Computed values

rock-salt ScN in Fm-3m was studied in PBE, where its bulk modulus equals 201 GPa. When it is measured, the bulk modulus is 221 GPa (powder, synchrotron XRD in a diamond anvil cell to 53.9 GPa).
Hf2ZrTiN4 in Cmmm was studied in PBEsol, where its volume equals 11.0 Å³ per atom.
TiNbAlC in P-3m1 was studied in PET-MAD-S 1.6 (machine-learned potential), where its volume equals 14.2 Å³ per atom.
GeSi5C6 in P31m, no. 157 was studied in LAK, where its electron effective mass equals 0.37 electron masses.
Within r²SCAN, HfTa2WC4 in R3m, no. 160 is found to have a volume of 11.2 Å³ per atom.
SrCaTi2O6 in I-42m, no. 121 was studied in AM05, where its mean electronic relative permittivity equals 6.435, its long-wavelength refractive index (mean over directions) equals 2.537 and its birefringence (extraordinary less ordinary index) equals 0.014.
ordered Zr0.5Ti0.5O2 in Cmmm, no. 65 (ε_biax = +0.8% in the (100) plane) was studied in PET-OMAD-S (machine-learned potential), where its lowest optical phonon at the zone centre (negative if imaginary) equals -210.2 cm⁻¹.
Within PBEsol, a sheet of TiSeTe is found to have a mean in-plane Young's modulus of the sheet of 21.86 N/m.
InGaAlN3 in P3m1, no. 156 (ε_biax = -1.5% in the (11-20) plane) was studied in PBE, where its energy relative to the unstrained cell equals 6.924 meV/atom and its mean in-plane stress, positive in tension equals -7.100 GPa.
Within MACE-MPA-0 (machine-learned potential), BaHfO2 in R3m, no. 160 is found to have a lowest optical phonon at the zone centre (negative if imaginary) of -27.54 cm⁻¹.
BaCaHf2O6 in Fm-3m, no. 225 was studied in SevenNet-0 (machine-learned potential), where its volume equals 14.3 Å³ per atom.
Pb3SiO in Pm-3m, no. 221 was studied in r²SCAN, where its volume equals 24.1 Å³ per atom.
MnCoPt3Ni3 in P-4m2, no. 115 (-2.25% biaxial (001) strain at constant perpendicular cell length) was studied in LDA, where its magnetic moment equals 0.04 μB per atom.
Within PBEsol, InAl5Sb6 in C222, no. 21 (+3.6% strain along [100], no Poisson relaxation) (remark: doubtful) is found to have an energy relative to the unstrained cell of 9.095 meV/atom.
Within r²SCAN, Mg5ZnS6 in C2/m (+2% uniaxial strain along [100]) is found to have a longest distance from S to its first shell of neighbours of 2.627 Å and a mean transverse strain of -0.426 %.
lithium phosphide in Fm-3m, no. 225 was studied in r2SCAN+D3(BJ), where its shear modulus (Hill average) equals 44.21 GPa, its Young's modulus (Hill average) equals 102.2 GPa, its elastic constant C11 equals 76.46 GPa, its elastic constant C12 equals 35.91 GPa and its elastic constant C44 equals 73.96 GPa.